DFT results

PET-OMat-S (machine-learned potential) predicts that Ir2PdCu3Fe6 [#123] has a ΔE_f of 0.1 eV/atom.
HSE06 hybrid DFT predicts that Mg4GeTeSe4 [I4/m] (remark: doubtful: it includes the strain energy of another functional's geometry) has a ΔE_f of -1.1 eV/atom.
HSE03 gives P [#136] a calculated E_gap of 0.0 eV. Experiment gives P (black phosphorus) a band gap of 0.3 eV (multilayer).
HSE06 hybrid DFT predicts that Sr2FeWO6 [Fm-3m] (spins alternating (111) planes) (remark: doubtful: the run may have ended in a false, metastable or unconverged electronic or spin state) has a highest spin magnetic moment among all atomic sites of 0.000 Bohr magnetons. Experimentally, Sr2FeWO6 (P21/c) has an ordered moment of 3.86 μB (for Fe, 10 K, neutron powder diffraction).
MACE-MPA-0 (machine-learned potential) gives AuCo5 [#65] a G_H of 88.49 GPa, a Young's modulus E in the Hill approximation of 228.1 GPa, a Poisson's ratio (Voigt–Reuss–Hill average) of 0.289, an aggregate compressional wave velocity V_P of 5.161 km/s, a speed of sound (shear waves, polycrystal) of 2.813 km/s and a Θ_D (elastic) of 406.1 K.
HSE06 hybrid DFT predicts that GaAlCu2Se4 [#82] has an optical absorption threshold at 10 per micron of 3.034 eV, a spectral reflectance at 589 nm of 23.31 %, an index of refraction at 589 nm of 2.863, an optical extinction coefficient at a wavelength of 589 nm of 0.103, an index of refraction at 193 nm of 2.484 and an optical extinction coefficient at a wavelength of 193 nm of 1.690.
GLLB-SC predicts that Cd4BeS5 [#82] (ε_biax = +2.25% in the (001) plane) has a conduction-band effective mass of 0.20 m_e.
r²SCAN+rVV10 gives SiBiTe3 [P21/m] (remark: doubtful) an electronic DOS in a window of about ±0.2 eV centered on the Fermi energy of 0.317 states/eV per atom.
r2SCAN meta-GGA predicts that RuIn3 [P42/mnm] (+3% biaxial strain in the (110) plane, other dimensions held) (remark: doubtful: two programs disagree under PBEsol) has a strain energy of 24.94 meV/atom.
r²SCAN+SOC gives beta-TaNO [P21/c] a hole conductivity effective mass (directional harmonic mean) of 1.260 m_e.
r²SCAN+D4 gives AuSrAs [#187] (under 1 GPa pressure) an electronic DOS in a window of about ±0.2 eV centered on the Fermi energy of 0.055 states/eV per atom.
GGA-PBEsol gives Pt2Fe5 [#12] (with the lattice vectors of Fe5Co2) an average nearest-neighbor distance of 2.373 angstrom and a mean distance between the platinum site and the 8 closest atoms of 2.508 angstrom.